formula; symmetry; system; method; remark; result; observed
Li14Mn2O9; P-3; +2% biaxial strain in the (0001) plane; SCAN+rVV10; -; highest spin magnetic moment among all atomic sites 4.300 Bohr magnetons; -
KFeO6I; P312; at 5 GPa; vdW-DF-C09; -; highest spin magnetic moment among all atomic sites 1.627 Bohr magnetons; -
vanadium(III) bromide; No. 12; AFM, alternating (100) planes; r2SCAN+D3(BJ); -; highest spin magnetic moment among all atomic sites 1.872 Bohr magnetons; -
CrAlF6 (chromium aluminum fluoride); No. 148; -; HSE06; -; highest spin magnetic moment among all atomic sites 2.854 Bohr magnetons; -
MnIn2SnO6; R3; +1.5% biaxial strain in the (10-10) plane; r²SCAN; -; "highest spin magnetic moment among all atomic sites 4.533 Bohr magnetons; elastic strain energy 3.963 meV/atom; mean in-plane stress (negative in compression) 3.526 GPa"; -
Ba2LaRuO6 (barium lanthanum ruthenium oxide); No. 2; -; optB88-vdW; -; highest spin magnetic moment among all atomic sites 1.863 Bohr magnetons; ordered moment 1.96 μB (powder, for Ru, neutron diffraction)
KNaMnCl6 (potassium sodium manganese chloride); No. 149; -; SCAN+rVV10; -; highest spin magnetic moment among all atomic sites 2.938 Bohr magnetons; -
EuFCl; P4/nmm; +2% uniaxial strain along [001], other dimensions held; r²SCAN; -; "highest spin magnetic moment among all atomic sites 6.600 Bohr magnetons; elastic strain energy 1.400 meV/atom; applied uniaxial stress (σ > 0 for tension) 1.528 GPa"; -
AgNiI4 (silver nickel iodide); No. 5; -; PBEsol; -; highest spin magnetic moment among all atomic sites 1.092 Bohr magnetons; -
KRuO3 (potassium ruthenium oxide); No. 14; -; optPBE-vdW; -; highest spin magnetic moment among all atomic sites 0.613 Bohr magnetons; -
KLaFeCl6; P312; -; WC; -; highest spin magnetic moment among all atomic sites 3.590 Bohr magnetons; -
alpha-bismuth ferrite; -; -; r2SCAN+rVV10; -; highest spin magnetic moment among all atomic sites 3.874 Bohr magnetons; ordered moment 3.9 μB (for Fe, give or take 0.2, including the spin that spreads onto neighbouring oxygen, at 5 K, by inelastic neutron scattering, on a single crystal)
La4Ni3PtO10 (lanthanum nickel platinum oxide); No. 2; biaxially strained by -3% in the (001) plane, cell otherwise fixed; HSE06; -; "highest spin magnetic moment among all atomic sites 1.704 Bohr magnetons; elastic strain energy 25.20 meV/atom; mean in-plane stress (negative in compression) -10.61 GPa"; -
intermetallic Ru2Ir9Co; No. 123; biaxially strained by +0.5% in the (100) plane; optPBE-vdW; doubtful; highest spin magnetic moment among all atomic sites 0.572 Bohr magnetons; -
LaMnSbO6; No. 149; biaxially strained by +2% in the (0001) plane; PBEsol; -; "highest spin magnetic moment among all atomic sites 2.712 Bohr magnetons; MAE (positive for easy axis) 0.006 meV/atom; K_u 0.072 MJ/m³; orbital part of the moment on the most strongly magnetic element -0.024 Bohr magnetons; elastic strain energy 8.589 meV/atom; mean in-plane stress (negative in compression) 5.403 GPa"; -
RbCoCrF6; P312; -; HSE06; -; highest spin magnetic moment among all atomic sites 2.636 Bohr magnetons; -
CdMnS2; Cm; -0.5% biaxial strain in the (100) plane; LDA; -; highest spin magnetic moment among all atomic sites 4.250 Bohr magnetons; -
InCrBF6; No. 1; FM configuration; r²SCAN; -; highest spin magnetic moment among all atomic sites 3.436 Bohr magnetons; -
AgFe2SbTe4; No. 5; -; HSE06; -; highest spin magnetic moment among all atomic sites 3.593 Bohr magnetons; -
Ag2FeV3O10 (silver iron vanadium oxide); No. 6; -; r²SCAN; -; highest spin magnetic moment among all atomic sites 3.970 Bohr magnetons; -
TiMnO3-II; -; biaxially strained by -0.8% in the (0001) plane; LDA; -; highest spin magnetic moment among all atomic sites 4.533 Bohr magnetons; unstrained TiMnO3 (R3c): ordered moment 3.9 μB (for Mn, 2 K, neutron diffraction)
LiP2VS6; No. 13; -; HSE06+D3(BJ); not the ground state; highest spin magnetic moment among all atomic sites 1.882 Bohr magnetons; -
C4H12Br4CuN2; No. 15; at p = 3 GPa; r2SCAN+D4; -; highest spin magnetic moment among all atomic sites 0.488 Bohr magnetons; -
GdBi2O4Cl; No. 123; biaxially strained by -1% in the (001) plane; LDA (VWN); -; highest spin magnetic moment among all atomic sites 6.897 Bohr magnetons; -